Calculated properties

At the PBEsol+D3 level, Ag2MgGeS4 (I-42m) shows a volume of 18.2 Å³ per atom.
According to HSE06, Ti5CrN6 (C2/m) (remark: not the ground state; doubtful) has a volume of 9.3 Å³ per atom.
According to MACE-MPA-0 (machine-learned potential), Sr4Sn3Si (Pmm2) (+3% uniaxial strain along [001]) has a volume of 33.8 Å³ per atom.
At the HSE06 level, V6SnPb (Pm-3) shows a volume of 15.0 Å³ per atom.
According to PBEsol, AgPbTeF (P4/nmm) has a volume of 21.8 Å³ per atom.
According to rev-vdW-DF2, Ti2HgBr4 (C2/m) has a volume of 27.9 Å³ per atom.
At the PBEsol level, tetragonal strontium nickel tungstate shows a volume of 12.0 Å³ per atom. Experiment gives it a volume of 12.22 Å³/atom (diffraction).
According to rVV10, CSe2 (carbon diselenide) (R-3c) has a volume of 28.3 Å³ per atom.
According to HSE06+D3, AuCl3 (auric chloride) (P21/c) has a volume of 28.5 Å³ per atom. As measured, it has a volume of 26.81 Å³/atom (diffraction).
According to HISS, PtNi2Ge4 (R-3m) has a volume of 14.9 Å³ per atom.
At the LDA level, IrGe (F-43m) shows a volume of 19.9 Å³ per atom. When IrGe (Pnma) is measured, the volume is 15.37 Å³/atom (diffraction).
At the BEEF-vdW level, Cu5PO4Te (P4/nmm) shows a volume of 14.0 Å³ per atom.